CsSr$_2$AsCl$_2$ (#187), shear strain of +1.5% between the [0001] and [1$\bar{1}$00] directions
functional: MACE-MPA-0 (machine-learned potential)
remark: without LO-TO splitting
highest zone-center phonon: 181 cm⁻¹

intermetallic RhCuAl$_4$ (#123)
functional: PBEsol
volume: 16.3 Å³ per atom

hafnium titanium tungsten oxide (HfTi$_2$WO$_8$) (#44)
functional: LDA
density of states within about 0.4 eV of the Fermi level: 0.537 states/eV per atom
spin polarisation near the Fermi level: 15.25 %
largest spin moment on one atom: 0.327 μB

nickel cobalt silicide (NiCoSi$_2$) (#123), at the lattice parameters of RuCoSi$_2$
functional: BLYP
density of states within about 0.2 eV of the Fermi level: 0.607 states/eV per atom
mean Fermi velocity: 3.991 10⁵ m/s

cesium lead oxide (Cs$_2$PbO$_3$) (#63), biaxially strained by +1% in the (001) plane
functional: PBEsol
volume: 22.5 Å³ per atom

barium strontium tin oxide (Ba$_3$SrSn$_2$O$_8$) (#38)
functional: r2SCAN
formation energy: -2.65 eV per atom

CoAg (P63/mmc), spins ferromagnetic
functional: SCAN
magnetic moment: 0.94 μB per atom

zirconium chloride (#13), uniaxially strained by -4.5% along [010]
functional: PBE+D3(BJ)
volume: 26.9 Å³ per atom
lab value: unstrained ZrCl4 (P2/c): volume 27.82 Å³/atom (diffraction)